| formula | space group | case | theory | remark | result | experiment |
|---|---|---|---|---|---|---|
| CHf4N (110) | I4_1md | 5.3 Å thin film | PET-MAD-S 1.6 (machine-learned potential) | - | specific surface energy 2.63 J/m^2 | - |
| cubic Laves phase Al2La | - | Cd on the Al site, 1 in every 32 substituted | PET-OMat-S (machine-learned potential) | - | energy of substitution 0.33 eV | - |
| RbCuCl3 | C2/c | neutral Cu vacancy (site 1 of 2), 40-atom cell, from the pure elements | DFT-LDA | doubtful: it includes the strain energy of another functional's geometry | E_f 1.65 eV | - |
| Ir2Mo (100) | Pnma | 7.1 Å thin film | DFT (r2SCAN) | - | average distance from each atom to its closest neighbor 2.642 Å; extent of the slab's atomic coordinates along the surface normal 5.340 Å; minimum interatomic distance 2.611 Å | - |
| AuSbSr2 | P4/mmm | neutral antisite Au on the Sr sublattice, 32-atom simulation cell | DFT (PBEsol) | - | density of electronic states g(E) within roughly 0.4 eV on either side of the Fermi level 0.329 states/eV per atom | - |
| Al5Co2 | P6_3/mmc | Fe on the Al site (next to 6 Al and 6 Co), 1 in every 20 substituted | DFT (r2SCAN) | - | density of electronic states g(E) within roughly 0.4 eV on either side of the Fermi level 0.315 states/eV per atom; spin polarization near the Fermi level -9.26 %; net spin magnetic moment per cell 4.272 Bohr magnetons; largest local spin magnetic moment μ_spin 2.816 Bohr magnetons | - |
| NaBa3SbO6 | R-3c | neutral Na vacancy, 44-atom cell, from the pure elements | DFT (PBEsol) | - | E_f 3.73 eV | - |
| InPdPtY | P6_3mc | - | DFT (r2SCAN) | - | density of electronic states g(E) within roughly 0.4 eV on either side of the Fermi level 0.515 states/eV per atom | - |
| As2CuFe2H2O10 | P-1 | P on the As site, 1 in every 4 substituted | DFT (PBEsol) | not the ground state; doubtful | net spin magnetic moment per cell 18 Bohr magnetons; largest local spin magnetic moment μ_spin 3.834 Bohr magnetons | - |
| Ta2Ti | P6_3/mmc | - | WC | doubtful: it includes the strain energy of another functional's geometry | mixing energy relative to Ti and Ta in the P6/mmm structure 0.269 meV per atom | - |
| C4Ti2V3 | C2/m | Cr on the vanadium site (5-fold site), 1 in every 9 substituted | DFT (PBEsol) | - | density of electronic states g(E) within roughly 0.4 eV on either side of the Fermi level 0.433 states/eV per atom | - |
| AlInPSb | Cc | - | SCAN | doubtful: it includes the strain energy of another functional's geometry | E_form -0.34 eV atom⁻¹ | - |
| Hf2RuTa (110) | P4/mmm | 6.8 Å thin film | hybrid DFT (HSE06) | - | density of electronic states g(E) within roughly 0.2 eV on either side of the Fermi level 0.759 states/eV per atom | - |
| CoPS (100) | Pmn2_1 | 13.4 Å thin film | DFT (PBEsol) | - | specific surface energy 1.82 J/m^2 | - |
| PdTa5 (110) | P4/mmm | 7.0 Å thin film | HISS | - | density of electronic states g(E) within roughly 0.2 eV on either side of the Fermi level 0.849 states/eV per atom | - |
| Au3BaGa2 | P6/mmm | - | hybrid DFT (HSE06) | - | density of electronic states g(E) within roughly 0.4 eV on either side of the Fermi level 0.390 states/eV per atom | - |
| MoSSe | R3m | two-dimensional crystal, 2L | HSE06+D3 | - | calculated band gap 1.61 eV | MoSSe (P3m1): band gap 1.96 eV (film, 1 layer, 13 K, scanning tunnelling spectroscopy) |
| TiSi2 | P3212 | As substituting for Ti, 1 in 9 | DFT (r2SCAN) | - | unit cell dimension a 4.727 Å; length of lattice vector c 6.595 Å; average nearest-neighbor distance at the 10-coordinate dopant site 2.752 Å; per-atom volume change ΔV/V0 2.035 % | - |
| Hf6PtIn2 | P-62m | neutral Hf vacancy (14-fold site), 27-atom cell | DFT (r2SCAN) | - | density of electronic states g(E) within roughly 0.4 eV on either side of the Fermi level 0.855 states/eV per atom | - |
| KMnO5Y2 | Immm | - | DFT (r2SCAN) | - | unit cell dimension a 3.728 Å; cell length b 5.822 Å; length of lattice vector c 11.15 Å; density ρ 4.826 g/cc; average distance from each atom to its closest neighbor 2.173 Å; average distance between Y and its 7 nearest neighbours 2.340 Å | - |
| Rh3CuAl2 | P4/mmm | Sn substituting for Al, 1 in 8 | DFT (PBEsol) | - | density of electronic states g(E) within roughly 0.4 eV on either side of the Fermi level 0.533 states/eV per atom | - |
| SeSiU | I4/mmm | neutral B in an interstitial position, 30-atom supercell, elemental reference states | PET-OMat-S (machine-learned potential) | - | E_f 1.01 eV | - |
| Ag9Ga2Sn | P4/mmm | Pd on the Ag site (site 2 of 4), 1 in every 18 substituted | PET-OMAD-S (machine-learned potential) | - | energy of substitution -0.71 eV | - |
| Be3N2 (10-10) | P6_3/mmc | 7.4 Å thin film | BLYP | - | conduction band minimum below the vacuum level 1.98 eV | - |